Formula, Symmetry, System, measured, Method, Remark, Result
KTaO3, "Amm2, no. 38", -, KTaO3 (Pm-3m): band gap = 3.6 eV (n-type), SOGGA11-X, -, theoretical band gap 5.63 eV
BaLaZr2O6, P4/mmm, on the lattice of BaLaTi2O6, -, DFT-PBEsol, -, theoretical band gap 0.00 eV
Fe3PdO, "Pm-3m, no. 221", -, -, HSE12, -, largest spin moment on one atom 3.423 μB
cubic HgTe, "F-43m, no. 216", -, volume = 33.70 Å³/atom (diffraction), PET-OMAD-S+D3(BJ) (machine-learned potential), -, volume 33.4 Å³/atom
ordered Zr1.5Hf0.5N, "Amm2, no. 38", -, -, DFT-PBEsol, without LO-TO splitting, highest zone-center phonon 559 cm-1
ZrCuGa, "P-6m2, no. 187", -, -, DFT-r2SCAN, -, "resistivity times mean free path, ρλ (along c) 54.79 10⁻¹⁶ Ω m²"
ZrTaNb2N4, Pmm2, -, -, HSEsol+SOC, -, theoretical band gap 0.00 eV
Ta2CuPdAl2, "C2/m, no. 12", -, -, DFT (LDA), -, volume 14.4 Å³/atom
Zr2Co2Zn, C2/m, -, -, PBEsol+DMFT, -, largest lasting moment of a d shell in the paramagnet 0.156 μB; largest instantaneous moment of a d shell 1.423 μB; mass enhancement of the quasiparticles 1.191
GeSi3, I-42d, -3% uniaxial strain along [100], -, LC-ωPBE, -, "theoretical smallest direct gap 5.173 eV; energy relative to the unstrained cell 8.130 meV/atom; uniaxial stress, positive in tension -4.227 GPa"
CdHg2ZnSTe3, "Amm2, no. 38", -, -, DFT-HSE06, -, electron effective mass 0.06 m_e
CuAlBr4, "I-4, no. 82", -, -, SOGGA, without LO-TO splitting, highest zone-center phonon 381 cm-1
AlBAs2, P-4m2, +1.6% uniaxial strain along [001], -, DFT-PBEsol, -, volume 18.2 Å³/atom
BaLa2Se3, "P-3m1, no. 164", -, -, DFT-PBEsol, -, density of states within about 0.2 eV of the Fermi level 0.465 states/eV per atom; shear modulus (Hill average) 31.64 GPa; Young's modulus (Hill average) 81.22 GPa; elastic constant C11 101.8 GPa; elastic constant C12 33.53 GPa; elastic constant C13 50.35 GPa
CuAu-I-type MnPt, -, -, -, DFT-HSE06, -, magnetic moment 0.00 μB/atom
Hf5Pt3, "P-4m2, no. 115", +2% [001] uniaxial strain, -, DFT-r2SCAN, -, volume 18.7 Å³/atom
Co4Zn, "I4/m, no. 87", under 4 GPa, -, DFT-PBEsol, without LO-TO splitting, highest zone-center phonon 283 cm-1
L10 IrMn, "P4/mmm, no. 123", shear strain of +3.6% between the [110] and [001] directions, -, PET-OMat-S (machine-learned potential), -, highest zone-centre vibration of the computed cell 256.0 cm⁻¹; energy relative to the unstrained cell 9.309 meV/atom; shear stress 6.226 GPa
RbICl2, "R-3m, no. 166", -, -, DFT (LDA), -, volume 29.4 Å³/atom
CuNi4AlP, "P4/mmm, no. 123", cell parameters taken from PdNi4AlP, -, DFT-r2SCAN, -, mean distance to the nearest neighbour 2.338 Å; mean distance from the Cu site to its 12 nearest neighbours 2.573 Å
Sc4TiO8, "C2/m, no. 12", -, -, rigid-ion Morse (force field), doubtful: it relaxed to a cell whose proportions differ from the given one's by over 8%, lowest optical phonon at the zone centre (negative if imaginary) 102.9 cm⁻¹
BaSr3Mg2P4, "Cm, no. 8", -, -, DFT-PBEsol, -, hole mass (harmonic mean over directions) 0.514 m_e; highest zone-centre vibration of the computed cell 319.6 cm⁻¹
Sc3GaO, "Pm-3m, no. 221", cell parameters taken from Sc3FeO, -, BEEF-vdW, -, lowest optical phonon at the zone centre (negative if imaginary) 144.0 cm⁻¹
BiInO3, "Pna2_1, no. 33", -, -, DFT-HSE06, -, theoretical band gap 4.18 eV